First-principles data

HfO2 (Pa-3) / r²SCAN / computed smallest valence-to-conduction band gap at the same k-point: 4.989 eV; vs measured: HfO2 (monoclinic, P21/c): smallest direct gap 5.61 eV (powder, 300 K, diffuse reflectance)
YAl₁₂ intermetallic (Fm3̄m) / HSE / computed E_gap: 0.00 eV
Pb₄S₃Se (Amm2) / rev-vdW-DF2 (remark: doubtful) / hole effective mass mh* harmonically averaged over directions: 0.295 m_0
Mn6ZnGeN2 (P4/mmm) / MACE-MPA-0 (machine-learned potential) / elastic stiffness constant C44: 64.81 GPa / polycrystalline Poisson's ratio ν (Hill average): 0.267 / polycrystalline longitudinal elastic wave velocity vl: 5.428 km/s / S-wave velocity of the polycrystalline material: 3.062 km/s / elastic-constant Debye temperature TD: 454.4 K